First-principles data

Na2BiAcF8 (space group Pmmm)
functional: r2SCAN
volume: 15.2 Å³ per atom

KEuSiS4 (space group P21/m, #11)
functional: r2SCAN
volume: 25.3 Å³ per atom
observed: KEuSiS4 (P21): volume = 24.64 Å³/atom (170 K, diffraction)

Sr2TeSe5 (space group P21212, #18)
functional: r2SCAN+rVV10
volume: 27.1 Å³ per atom

C8H6O4 (space group P-1)
functional: r2SCAN+rVV10
volume: 9.1 Å³ per atom
observed: volume = 9.85 Å³/atom (298 K, diffraction)

NiRh3Ir (space group P-1, #2)
functional: r2SCAN
volume: 13.3 Å³ per atom

Zr2ZnC (space group R-3m, #166)
functional: r2SCAN
volume: 16.7 Å³ per atom

K6PaO6 (space group R-3, #148)
functional: r2SCAN
volume: 19.4 Å³ per atom

BaSrCa6 (space group P-6m2, #187)
functional: r2SCAN
volume: 47.5 Å³ per atom

NaC10NF14 (space group P-1, #2)
functional: r2SCAN+rVV10
volume: 11.2 Å³ per atom
observed: volume = 11.76 Å³/atom (100 K, diffraction)

Ca2CuTcO6 (space group P21/c, #14)
functional: r2SCAN+U
volume: 11.4 Å³ per atom

Li2S (space group Pnma)
functional: r2SCAN
volume: 14.4 Å³ per atom
observed: Li2S (Fm-3m): volume = 15.62 Å³/atom (diffraction)

Sr2YAgCu2O7 (space group Ima2, #46)
functional: r2SCAN
volume: 13.0 Å³ per atom